Ti4CN3 in C2/m, #12 | PET-MAD-S 1.6 (machine-learned potential) (remark: without LO-TO splitting) | highest Γ-point phonon frequency 638 cm-1
tetradymite-type Sb2SeTe2 in R-3m | PET-MAD-S 1.6+D3(BJ) (machine-learned potential) (remark: without LO-TO splitting) | highest Γ-point phonon frequency 184 cm-1; vs experimental value: highest zone-centre phonon = 168 cm⁻¹ (rhombohedral tetradymite-type, 300 K, polarised micro-Raman)
beta-BeO, +2% biaxial strain in the (001) plane, other dimensions held | GGA-PBE (remark: without LO-TO splitting) | highest Γ-point phonon frequency 933 cm-1; vs experimental value: unstrained BeO (bromellite, P63mc): highest zone-centre phonon = 1097 cm⁻¹ (Raman)
Li6ZnCl8 in Fm-3m, #225 | SevenNet-0 (machine-learned potential) (remark: without LO-TO splitting) | highest Γ-point phonon frequency 356 cm-1
HfTiN2 in P4/mmm, -1% biaxial strain in the (001) plane | PET-OMAD-S (machine-learned potential) (remark: without LO-TO splitting) | highest Γ-point phonon frequency 594 cm-1
Ba2ZrTiO6 in P4/mmm, #123, +0.5% biaxial strain in the (100) plane | PET-MAD-S 1.6 (machine-learned potential) (remark: without LO-TO splitting) | highest Γ-point phonon frequency 673 cm-1
In5P3As2 in R3m, #160 | GGA-PBE (remark: without LO-TO splitting) | highest Γ-point phonon frequency 310 cm-1
In2SbBi in R3m, #160 | PBEsol+D3 (remark: without LO-TO splitting) | highest Γ-point phonon frequency 177 cm-1
Al5PAs4 in I-4, -4.5% biaxial strain in the (001) plane | PET-OMat-S+D3(BJ) (machine-learned potential) (remark: without LO-TO splitting) | highest Γ-point phonon frequency 449 cm-1
Ba2ZrSnO6 in P4/mmm | rigid-ion Morse (force field) (remark: without LO-TO splitting) | highest Γ-point phonon frequency 846 cm-1
Cd2ZnTe3 in Imm2, #44, -3% biaxial strain in the (010) plane | bond-order (force field) (remark: without LO-TO splitting) | highest Γ-point phonon frequency 243 cm-1
Y2Ga3AlN6 in P3m1, #156 | PET-OMat-S (machine-learned potential) (remark: without LO-TO splitting) | highest Γ-point phonon frequency 641 cm-1
BaPd2Bi2 in P4/mmm, #123 | r²SCAN (remark: without LO-TO splitting) | highest Γ-point phonon frequency 161 cm-1
AlB2 in P6/mmm, #191, -3% biaxial strain in the (0001) plane | GGA-PBE (remark: without LO-TO splitting) | highest Γ-point phonon frequency 1097 cm-1; vs experimental value: unstrained AlB2 (hexagonal AlB2-type, P6/mmm): highest zone-centre phonon = 980 cm⁻¹ (Raman scattering)
MgHfO3 in R3m, #160 | MACE-MPA-0 (machine-learned potential) (remark: without LO-TO splitting) | highest Γ-point phonon frequency 651 cm-1
arsenopyrite FeAsS, -1.5% biaxial strain in the (100) plane | GGA-PBE (remark: doubtful; without LO-TO splitting) | highest Γ-point phonon frequency 467 cm-1
Hg3S2Se in P3m1, #156 | PW91 (remark: without LO-TO splitting) | highest Γ-point phonon frequency 254 cm-1
cubic perovskite CaTiO3 | MACE-MPA-0 (machine-learned potential) (remark: without LO-TO splitting) | highest Γ-point phonon frequency 562 cm-1
MoW3Te8 in Imm2, #44 | rev-vdW-DF2 (remark: without LO-TO splitting) | highest Γ-point phonon frequency 270 cm-1
wurtzite CdS in P63mc, -1.2% biaxial strain in the (11-20) plane | GGA-PBEsol (remark: without LO-TO splitting) | highest Γ-point phonon frequency 300 cm-1; vs experimental value: CdS (F-43m): highest zone-centre phonon = 246 cm⁻¹ (film, 4.1 nm, 100 K, in situ resonant Raman)
Al3InN4 in Pm-3m, #221, -3% uniaxial strain along [110] | PET-OMat-S (machine-learned potential) (remark: without LO-TO splitting) | highest Γ-point phonon frequency 786 cm-1
K2Be2AsBi in P-6m2, #187 | GGA-PBEsol (remark: without LO-TO splitting) | highest Γ-point phonon frequency 559 cm-1
ZrN in P63/mmc, #194, -1.5% biaxial strain in the (0001) plane, other dimensions held | CHGNet 0.3.0 (machine-learned potential) (remark: without LO-TO splitting) | highest Γ-point phonon frequency 440 cm-1
AgAuCo2In8 in P422, #89 | PET-OMat-S (machine-learned potential) (remark: without LO-TO splitting) | highest Γ-point phonon frequency 178 cm-1